With AM05, we obtain for NaSrSb [P6₃/mmc, #194] (+1% strain applied along the [11̄00] axis) an energy relative to the unstrained structure of 0.157 meV per atom and a σ_uniaxial (tensile > 0) of 0.178 GPa.

With r²SCAN, we obtain for Mg₂Fe₂Ge₂N [C2/m, #12] an average volume per atom of 14.1 A^3/atom.

With r²SCAN, we obtain for PtPdNi₂SiGe₃ [Pm, #6] (-1.6% strain applied along the [001] axis) a lattice constant a of 5.533 angstrom, a b-axis lattice constant of 3.536 angstrom, a c-axis length of 5.888 angstrom, a ρ of 9.585 g/cm³, a mean nearest-neighbour distance of 2.366 angstrom and a shortest Ge–X distance (X in the first shell) of 2.318 angstrom.

With r²SCAN, we obtain for cubic ZrN a transverse elastic wave velocity in the polycrystal of 4.659 km/s and an elastic-constant Debye temperature TD of 671.7 K. Experimentally, ZrN (Fm-3m) has a Debye temperature of 515 K (B1, calorimetric, computed per mole of metal atoms only, low-temperature specific heat).

Calculations on Ta₅VRhNi [P1, #1] (P1 atomic arrangement with 50% mixed pairs) with PET-OMat-S (machine-learned potential) yield a formation energy per atom of -0.18 eV/atom.

Calculations on Hf2N2Se [P63/mmc] with BEEF-vdW yield an average volume per atom of 15.1 A^3/atom.

Calculations on Zr₃Mo₁₃ [Amm2, #38] with r²SCAN yield a theoretical Eg of 0.00 eV.

With GGA-PBEsol, we obtain for TiV₄Nb [F4̄3m, #216] an average volume per atom of 14.5 A^3/atom.

With HSE, we obtain for Ba2ScBiO2Te3 [Cm] a theoretical Eg of 2.54 eV.

With BLYP, we obtain for MgCd₃S₂Se₂ [R3m, #160] (remark: doubtful: it includes the strain energy of another functional's geometry) a formation energy per atom of -0.86 eV/atom.

Calculations on cubic Laves phase TaCo₂ with PET-OMat-S (machine-learned potential) yield an average volume per atom of 12.6 A^3/atom. In experiments on TaCo2 (Fd-3m), the volume is 12.59 Å³/atom (diffraction).

With HSE, we obtain for Ca₂HgO₃ [P3̄m1, #164] an effective mass of electrons of 0.40 mₑ.

Calculations on Ti₂GeN [P6₃/mmc, #194] with r²SCAN yield a formation energy per atom of -1.32 eV/atom.

Calculations on Sc₅NbRu₈In₂ [P2/m, #10] with DFT-LDA yield an average DOS within approximately ±0.4 eV of the Fermi level of 0.801 states/eV per atom.

Calculations on W₂CrMn₃ [R3̄m, #166] with r²SCAN (remark: doubtful) yield a compression modulus of 187 GPa.

Calculations on CoPtGeSi3 [R3m] with HSE yield a lowest optical phonon frequency at Γ (imaginary shown as negative) of 79.66 1/cm.